formula, space group, system, method, remark, result, experiment
SrCa3Cr4O12, Pm, -, PBE+U, -, largest spin moment on one atom 2.060 μB, -
monoclinic ZrGe3O8, Cm, -, rigid-ion Morse (force field), -, volume 11.4 Å³ per atom, -
SiC, Pmma, -, DFT (PBE), -, volume 11.0 Å³ per atom, SiC (R3m): volume 10.35 Å³/atom (diffraction)
A15 V3Si, -, external pressure of 4 GPa, LAK, -, volume 13.0 Å³ per atom, V3Si (Pm-3n) at ambient pressure: volume 13.30 Å³/atom (diffraction)
Au2CuSn3, C2/m, -, BLYP, without LO-TO splitting, highest zone-center phonon 174 cm⁻¹, -
monoclinic HfZr2SnSe8, Cm, in the unit cell of HfZr2SnS8, r²SCAN+D3(BJ), -, density of states within about 0.4 eV of the Fermi level 0.101 states/eV per atom, -
1T-ZrSe2, P-3m1, -, HSE03, -, theoretical smallest direct gap 1.621 eV, smallest direct gap 1.61 eV
LaBiLu2O6, Pm, -, RPBE, doubtful: it includes the strain energy of another functional's geometry, formation energy -2.62 eV per atom, -